Calculated properties

Formula, Space group, System, Method, Calculated energy band gap [eV], experiment
rock-salt CdO, -, -, optB86b-vdW+U, 0.00, "optical gap = 2.1 eV (mostly optical data, may exceed electronic gap)"
orthorhombic Lu2Ni2Ga, #71, -, PBEsol+U, 0.00, -
Mg2InSbN4, Pmn21, -, GGA-PBEsol, 1.08, -
orthorhombic MgCd2Te3, #36, -, TM, 1.64, -
zinc-blende AlAs, #216, -1.5% (001) biaxial strain, SG4, 1.10, unstrained AlAs (F-43m): band gap = 2.16 eV
SrCuBiS3, Cmcm, -, rSCAN, 1.82, -
rhombohedral ordered In0.6Ga0.2Al0.2P, #160, -, SOGGA11-X, 3.37, -
trigonal Sc3As2S, #164, -, rSCAN, 0.00, -
rhombohedral ordered Mg0.75Zn0.25Se0.5Te0.5, #160, -, HSE, 2.23, -
triclinic Mg2ZnCd3O6, #1, -, DD-r2SCANH, 3.04, -
orthorhombic ordered MoSn1.5Ge0.5, #42, at the lattice parameters of Mo2Sn3Pb, r²SCAN, 0.00, -
tetragonal ordered K2Se0.5Te0.5, #123, -, r²SCAN, 2.44, -